DFT results

Crystal & Symmetry & lab value & Functional & Remark & Result \\
\hline
Co5Ni4 & I4/mmm & - & r2SCAN & - & maximum local magnetic moment 1.97 μ_B; magnetization 1.44 T; magnitude of the spin polarisation of the Fermi-level density of states 70 %; energy gain of the FM state over the most stable alternative spin configuration 110 meV per magnetic atom \\
cubic BaFeO3 & - & saturation moment per atom = 0.7 μB (cubic perovskite, powder, in a saturating field, magnetisation) & r2SCAN+U & - & maximum local magnetic moment 3.60 μ_B; magnetization 0.75 T; magnitude of the spin polarisation of the Fermi-level density of states 63 %; energy gain of the FM state over the most stable alternative spin configuration 30 meV per magnetic atom \\
NiTe2O5 & C2/c, monoclinic & - & r2SCAN+U & - & maximum local magnetic moment 1.70 μ_B; magnetization 0.00 T; energy gain of the FM state over the most stable alternative spin configuration -3 meV per magnetic atom \\
barium copper oxide Ba2Cu3O6 & P4212, tetragonal & - & r2SCAN & the magnetic order is undecided & maximum local magnetic moment 0.55 μ_B; magnetization 0.07 T; energy gain of the FM state over the most stable alternative spin configuration 0.0 meV per magnetic atom \\
Nb-Co-Ga compound Nb5CoGa2 & I4/mcm, tetragonal & - & r2SCAN & - & maximum local magnetic moment 0.80 μ_B; magnetization 0.00 T; magnitude of the spin polarisation of the Fermi-level density of states 0.00 %; energy gain of the FM state over the most stable alternative spin configuration -9 meV per magnetic atom \\
hafnium cobalt antimonide Hf10CoSb5 & I422, tetragonal & - & r2SCAN & the magnetic order is undecided & maximum local magnetic moment 1.64 μ_B; magnetization 0.05 T; magnitude of the spin polarisation of the Fermi-level density of states 3 %; energy gain of the FM state over the most stable alternative spin configuration 0.0 meV per magnetic atom \\
Li-Mn-Al compound LiMnAl2 & P4/mmm, tetragonal & - & r2SCAN & - & maximum local magnetic moment 3.16 μ_B; magnetization 0.00 T; magnitude of the spin polarisation of the Fermi-level density of states 0.00 %; energy gain of the FM state over the most stable alternative spin configuration -50 meV per magnetic atom \\
Mn-Ru-Ir compound Mn2RuIr3 & P4/mmm, tetragonal & - & r2SCAN & - & maximum local magnetic moment 3.50 μ_B; magnetization 0.00 T; magnitude of the spin polarisation of the Fermi-level density of states 0.00 %; energy gain of the FM state over the most stable alternative spin configuration -349 meV per magnetic atom \\
Gd2Ge2O7 & P41212, tetragonal & - & HSE06 & the magnetic order is undecided & maximum local magnetic moment 6.86 μ_B; magnetization 0.00 T; energy gain of the FM state over the most stable alternative spin configuration -1 meV per magnetic atom \\
alpha-VTeO4 & P21/c, monoclinic & - & r2SCAN+U+rVV10 & the magnetic order is undecided & maximum local magnetic moment 0.71 μ_B; magnetization 0.15 T; energy gain of the FM state over the most stable alternative spin configuration 0.0 meV per magnetic atom \\
Co-Ni-Pd compound CoNi3Pd2 & C2/m, monoclinic & - & r2SCAN & - & maximum local magnetic moment 2.18 μ_B; magnetization 0.79 T; magnitude of the spin polarisation of the Fermi-level density of states 67 %; energy gain of the FM state over the most stable alternative spin configuration 27 meV per magnetic atom \\
silver gallium tantalum oxide Ag4GaTa3O12 & R-3, rhombohedral & - & r2SCAN & - & maximum local magnetic moment 0.32 μ_B; magnetization 0.10 T; magnitude of the spin polarisation of the Fermi-level density of states 100 %; energy gain of the FM state over the most stable alternative spin configuration 5 meV per magnetic atom \\
Na2CoCuAl4Si2 & I4/mmm, tetragonal & - & r2SCAN & the magnetic order is undecided & maximum local magnetic moment 0.52 μ_B; magnetization 0.02 T; magnitude of the spin polarisation of the Fermi-level density of states 8 %; energy gain of the FM state over the most stable alternative spin configuration 3.6 meV per magnetic atom \\
Na8GdGa6Ge5O24(CH4)(BH4) & P2, monoclinic & - & r2SCAN & the magnetic order is undecided & maximum local magnetic moment 6.79 μ_B; magnetization 0.10 T; energy gain of the FM state over the most stable alternative spin configuration 0.0 meV per magnetic atom \\
CuSi2O5 & P-1, triclinic & - & r2SCAN+U+rVV10 & the magnetic order is undecided & maximum local magnetic moment 0.72 μ_B; magnetization 0.10 T; energy gain of the FM state over the most stable alternative spin configuration 0.0 meV per magnetic atom \\
calcium palladium oxide Ca4PdO5 & I4/m, tetragonal & - & r2SCAN+rVV10 & - & maximum local magnetic moment 1.12 μ_B; magnetization 0.00 T; energy gain of the FM state over the most stable alternative spin configuration -150 meV per magnetic atom \\
Mg-Ti-Hg compound Mg8TiHg7 & P4mm, tetragonal & - & r2SCAN & the magnetic order is undecided & maximum local magnetic moment 1.03 μ_B; magnetization 0.04 T; magnitude of the spin polarisation of the Fermi-level density of states 9 %; energy gain of the FM state over the most stable alternative spin configuration 0.0 meV per magnetic atom \\
Mn5Ti(PO4)6 & P1, triclinic & - & r2SCAN+U & the magnetic order is undecided & maximum local magnetic moment 4.23 μ_B; magnetization 0.35 T; energy gain of the FM state over the most stable alternative spin configuration -2 meV per magnetic atom \\
La5Sn3 & P63/mcm & - & r2SCAN & - & maximum local magnetic moment 0.33 μ_B; magnetization 0.12 T; magnitude of the spin polarisation of the Fermi-level density of states 63 %; energy gain of the FM state over the most stable alternative spin configuration 12 meV per magnetic atom \\
aluminum vanadium oxide Al3VO6 & R-3, rhombohedral & - & r2SCAN+U & - & maximum local magnetic moment 1.52 μ_B; magnetization 0.00 T; energy gain of the FM state over the most stable alternative spin configuration -2 meV per magnetic atom \\
chromium germanide CrGe2 & I4/mcm, tetragonal & - & r2SCAN & - & maximum local magnetic moment 2.50 μ_B; magnetization 0.00 T; magnitude of the spin polarisation of the Fermi-level density of states 0.00 %; energy gain of the FM state over the most stable alternative spin configuration -163 meV per magnetic atom \\
Cu5AuGe5BO18 & P1, triclinic & - & r2SCANh & - & maximum local magnetic moment 0.72 μ_B; magnetization 0.00 T; energy gain of the FM state over the most stable alternative spin configuration -17 meV per magnetic atom \\
KBaMgMn2As3 & P4/nmm, tetragonal & - & r2SCAN+rVV10 & - & maximum local magnetic moment 4.00 μ_B; magnetization 0.00 T; energy gain of the FM state over the most stable alternative spin configuration -413 meV per magnetic atom \\
La6Ge6V5S22 & P-1, triclinic & - & r2SCAN+rVV10 & - & maximum local magnetic moment 1.76 μ_B; magnetization 0.00 T; magnitude of the spin polarisation of the Fermi-level density of states 0.00 % \\